compound, symmetry, case, lab value, functional, remark, result
ordered Mg0.5Cd0.25Hg0.25Te, I-4, "neutral tellurium interstitial, 32-atom simulation cell", -, TASK, -, theoretical widest band gap in the vicinity of the Fermi level 1.376 eV; theoretical gap between the highest occupied and lowest unoccupied levels 1.376 eV
BaHSI, P63mc, -, -, vdW-DF3-opt2, -, theoretical widest band gap in the vicinity of the Fermi level 3.616 eV; theoretical gap between the highest occupied and lowest unoccupied levels 3.616 eV
O6Ta2V, P-31m, "neutral vanadium interstitial, 27-atom simulation cell", -, M05, -, theoretical widest band gap in the vicinity of the Fermi level 1.652 eV; theoretical gap between the highest occupied and lowest unoccupied levels 1.652 eV; total spin moment per cell 10 μ_B; largest atomic spin magnetic moment 2.466 μ_B
C3Si2, Cm, -, -, HSE12, -, theoretical widest band gap in the vicinity of the Fermi level 1.864 eV; theoretical gap between the highest occupied and lowest unoccupied levels 1.864 eV
CaF12Sb2, -, "neutral vacant fluorine site (site 5 of 6) in a sheet, 30-atom simulation cell", -, HISS, -, theoretical widest band gap in the vicinity of the Fermi level 3.323 eV; theoretical gap between the highest occupied and lowest unoccupied levels 2.894 eV; total spin moment per cell 1 μ_B; largest atomic spin magnetic moment 0.172 μ_B
ordered Cs2K0.5Li0.5FeF6, R-3m, "substitutional lead on the iron site, site fraction 1/4", -, hybrid DFT (HSE06), doubtful, theoretical widest band gap in the vicinity of the Fermi level 2.046 eV
andalusite (Al2O5Si), -, -, "band gap = 9.2 eV (andalusite, 300 K, normal-incidence specular reflectance)", revPBE0, -, theoretical widest band gap in the vicinity of the Fermi level 7.748 eV; theoretical gap between the highest occupied and lowest unoccupied levels 7.748 eV
Ba2TiSe4, P21/m, "neutral O interstitial, 28-atom cell", -, DFT (r2SCAN), -, theoretical widest band gap in the vicinity of the Fermi level 2.143 eV; theoretical gap between the highest occupied and lowest unoccupied levels 2.143 eV
Ag2CrF8Ga, Cmmm, "neutral vacant fluorine site (next to 1 Cr), 24-atom simulation cell", -, hybrid DFT (HSE06), doubtful, theoretical widest band gap in the vicinity of the Fermi level 1.660 eV
MgZnO2, P63mc, "neutral O vacancy (next to 1 Mg and 3 Zn), 32-atom cell", "MgZnO2 (alloy, P63mc): band gap = 4.5 eV (film)", MS1, -, theoretical widest band gap in the vicinity of the Fermi level 1.739 eV; theoretical gap between the highest occupied and lowest unoccupied levels 1.739 eV
CuGaSe4Si, I-4, "neutral vacant copper site, 35-atom simulation cell", -, vdW-DF-C09, -, theoretical widest band gap in the vicinity of the Fermi level 1.753 eV; theoretical gap between the highest occupied and lowest unoccupied levels 0.000 eV
delafossite CuLaO2, R-3m, "substitutional tellurium on the copper site, 25% Te substitution", -, hybrid DFT (HSE06), -, theoretical widest band gap in the vicinity of the Fermi level 2.842 eV; theoretical gap between the highest occupied and lowest unoccupied levels 0.000 eV; total spin moment per cell 1 μ_B; largest atomic spin magnetic moment 0.421 μ_B
O6Sb2U, C2/m, -, -, r2SCAN+D3(BJ), -, theoretical widest band gap in the vicinity of the Fermi level 1.427 eV; theoretical gap between the highest occupied and lowest unoccupied levels 1.427 eV
CrITe2, C2/m, -, -, r2SCANh, -, theoretical widest band gap in the vicinity of the Fermi level 0.692 eV; theoretical gap between the highest occupied and lowest unoccupied levels 0.692 eV; largest atomic spin magnetic moment 3.393 μ_B
La2FeAlO6, R-3, "neutral La-on-Fe antisite, 40-atom cell", -, DFT (PBEsol), not the ground state, theoretical widest band gap in the vicinity of the Fermi level 0.344 eV; theoretical gap between the highest occupied and lowest unoccupied levels 0.344 eV
F2OSn2, C2/m, -, -, DFT (r2SCAN), -, theoretical widest band gap in the vicinity of the Fermi level 2.675 eV; theoretical gap between the highest occupied and lowest unoccupied levels 2.675 eV